Compound  Space group  Case  Method  Remark  Result  experiment
ZnO  F-43m  +3.38% shear strain between [001] and [110]  AK13  -  calculated E_g 1.8 eV  unstrained ZnO (zinc blende, F-43m): band gap = 3.27 eV
InTi2TaB  P4/mmm, No. 123  -  r2SCAN  -  ρλ along the c-axis 14.41 10⁻¹⁶ Ω m²  -
BeSiSb2  I-42d  -  r²SCAN+SOC  -  reciprocal of the direction-averaged inverse hole effective mass 0.159 mₑ  -
TiHfSe4  P2/m, No. 10  (100) in-plane biaxial strain of +2%  rVV10  without LO-TO splitting  maximum zone-center phonon frequency (no LO-TO splitting) 241 cm-1  -
CuPtZr4  I422, No. 97  -  MACE-MPA-0 (machine-learned potential)  -  cell volume per atom 20 Å3/atom  -
VNbC  I-42d, No. 122  -  r²SCAN+SOC  -  electronic density of states near the Fermi level (within about 0.4 eV) 0.640 states/eV per atom  -
Fe2Si  P-3m1, No. 164  (0001) in-plane biaxial strain of -0.5%  PBEsol+SOC  -  electronic density of states near the Fermi level (within about 0.2 eV) 0.584 states/eV per atom; largest local magnetic moment (spin contribution) 2.510 μ_B; maximum absolute site-resolved orbital moment m_orb 0.044 μ_B  -
HfGe3Si2N8  R3m, No. 160  -  PET-OMat-S (machine-learned potential)  -  cell volume per atom 10 Å3/atom  -
BeIn2SiN4  I-42m  -  SevenNet-0 (machine-learned potential)  -  frequency of the lowest Γ-point optical mode (negative values denote imaginary frequencies) 139.5 cm-1  -
Ga7InSe6S2  P3m1, No. 156  -  rVV10  without LO-TO splitting  maximum zone-center phonon frequency (no LO-TO splitting) 303 cm-1  -
GaCuGe2O6  R3, No. 146  using the CuGaSn2O6 cell parameters  HSE06  doubtful  calculated E_g (direct) 0.290 eV  -
Pb4Al4Sc3Y  Cm, No. 8  -  r2SCAN  without LO-TO splitting  maximum zone-center phonon frequency (no LO-TO splitting) 273 cm-1  -
Al3Ti  Pmmm, No. 47  -  PBEsol  doubtful  average Fermi velocity 3.798 10⁵ m/s  -
PdAg5  P-62m, No. 189  using the Ag5In cell parameters  r2SCAN  without LO-TO splitting  maximum zone-center phonon frequency (no LO-TO splitting) 144 cm-1  -
MoVW2  Fm-3m, No. 225  -  MACE-MPA-0 (machine-learned potential)  without LO-TO splitting  maximum zone-center phonon frequency (no LO-TO splitting) 273 cm-1  -
AgCd2Nb  P4/mmm, No. 123  -  LDA  -  cell volume per atom 18 Å3/atom  -
AlGaB2Sb4  Pmm2, No. 25  (001) in-plane biaxial strain of +2%  HSE06  -  cell volume per atom 24 Å3/atom  -
Zn2Fe  Cmcm, No. 63  -  SevenNet-0 (machine-learned potential)  doubtful: it relaxed to a cell whose proportions differ from the given one's by over 8%  formation energy per atom 0.0 eV per atom  -
Mn3SnGe2  P6/mmm  -  PBEsol  without LO-TO splitting  maximum zone-center phonon frequency (no LO-TO splitting) 317 cm-1  -
AlGa3AsSb3  Cm, No. 8  -  MACE-MPA-0 (machine-learned potential)  -  frequency of the lowest Γ-point optical mode (negative values denote imaginary frequencies) 49.87 cm-1  -
Al3Cu6MoTa2  Cmmm, No. 65  -  LDA  -  electronic density of states near the Fermi level (within about 0.4 eV) 0.419 states/eV per atom  -
VLaO4  I4_1/a, No. 88  -  HSE06+BSE  doubtful  binding energy of the lowest zero-momentum exciton 1.223 eV; optical gap (lowest bright exciton) 3.940 eV; n_BSE(589 nm) 2.256  -
SnCa2  Fm-3m, No. 225  using the Ca2Ge cell parameters  r2SCAN  -  calculated E_g 0.8 eV  unstrained SnCa2 (Pnma): band gap = 0.9 eV (298 K)
GaAsO4  I-4  -  LDA  -  cell volume per atom 16 Å3/atom  GaAsO4 (P3121): volume = 13.61 Å³/atom (173 K, diffraction)